Computed values

Crystal & Space group & System & Functional & Remark & Result & observed \\
\hline
MnFe3 & Pm-3m & - & HSE06 & - & volume 14 Å³ per atom & - \\
SnSrC & P4/nmm & - & PBEsol & without LO-TO splitting & highest zone-center phonon frequency 640 cm⁻¹ & - \\
InSi2 & R-3m & - & LDA+SOC & - & computed band gap 0.0 eV & - \\
K$_{2}$RbCsBr$_{4}$ & P2/m & - & PBEsol & - & mean electron effective mass 0.37 electron masses & - \\
Sn$_{2}$AgYS$_{4}$ & P2/m & under uniaxial strain of +2% in the [001] direction, other dimensions fixed & r²SCAN & - & energy relative to the unstrained cell 3.311 meV/atom; uniaxial stress, positive in tension 2.258 GPa & - \\
A15 Nb3Ga & Pm-3n & - & HISS & - & computed band gap 0.0 eV & band gap = 0 eV (A15, a metal, no gap) \\
SrSe$_{2}$ & C2/c & - & HSE06 & - & computed smallest direct gap 1.540 eV & - \\
Cs$_{5}$H$_{3}$F$_{2}$ & C2/m & biaxial ε$_{∥}$ = -2.4%, (001) plane & PBEsol & - & energy relative to the unstrained cell 3.233 meV/atom; mean in-plane stress, positive in tension -0.780 GPa & - \\
Ba2AgAs & Fm-3m & - & PBEsol+D3 & - & formation energy -0.8 eV per atom & - \\
Hg5Se4Te & R3m & +2.4% uniaxial strain along [0001] & SevenNet-0 (machine-learned potential) & - & energy relative to the unstrained cell 2.029 meV/atom; uniaxial stress, positive in tension 0.864 GPa & - \\
CsScTe2 & P63/mmc & - & AK13 & - & computed smallest direct gap 1.972 eV & - \\
Zn$_{2}$CdSeTe$_{2}$ & P2 & -1.2% strain applied along the [010] axis & HSE06 & - & volume 26 Å³ per atom & - \\
hcp ruthenium metal & - & - & PBEsol+DMFT & - & largest lasting moment of a d shell in the paramagnet 0.096 μB; largest instantaneous moment of a d shell 1.586 μB; mass enhancement of the quasiparticles 1.187 & - \\
Al$_{5}$Ni$_{4}$Pt & P4/mmm & - & PET-OMat-S (machine-learned potential) & without LO-TO splitting & highest zone-center phonon frequency 352 cm⁻¹ & - \\
RuSi & Cmcm & - & HSE06 & - & computed band gap 0.0 eV & RuSi (P213): band gap = 0.26 eV (electrical transport) \\
Zn$_{2}$Cu$_{2}$MgSr & P$\bar{3}$m1 & - & PET-OMAD-S (machine-learned potential) & - & lowest optical phonon at the zone centre (negative if imaginary) 83.33 cm⁻¹ & - \\
Y$_{6}$SbAs$_{3}$Se$_{2}$ & C2 & - & r²SCAN & - & density 5.678 g/cm³; mean distance to the nearest neighbour 2.888 Å; lattice constant a 7.188 Å; lattice constant b 12.47 Å; lattice constant c 7.180 Å; β of the conventional cell 109.4 ° & - \\
ordered AlP$_{0.5}$As$_{0.5}$ & P$\bar{4}$m2 & +1.2% strain applied along the [001] axis & PBEsol & - & volume 22 Å³ per atom & - \\
Sr2K3TlO4 & Cm & - & MACE-MPA-0+D3(BJ) (machine-learned potential) & - & formation energy -1.9 eV per atom & - \\
In$_{3}$Al$_{2}$P$_{2}$Bi$_{3}$ & R3m & with the lattice vectors of In$_{3}$Al$_{2}$P$_{2}$Sb$_{3}$ & HISS & - & computed band gap 0.0 eV & - \\
Ta$_{5}$NbC$_{6}$ & P$\bar{3}$m1 & - & PBEsol & - & formation energy -0.7 eV per atom & - \\
Ti$_{3}$CO$_{8}$ & P1 & - & SevenNet-0 (machine-learned potential) & - & formation energy -2.5 eV per atom & - \\
ScSe (scandium monoselenide) & P6$_{3}$/mmc & - & PBEsol & - & volume 20 Å³ per atom & ScSe (Fm-3m): volume = 20.09 Å³/atom (diffraction) \\
LaCoPoO6 & P312 & +4.5% biaxial strain in the (0001) plane, other dimensions held & r²SCAN & without LO-TO splitting & highest zone-center phonon frequency 601 cm⁻¹ & - \\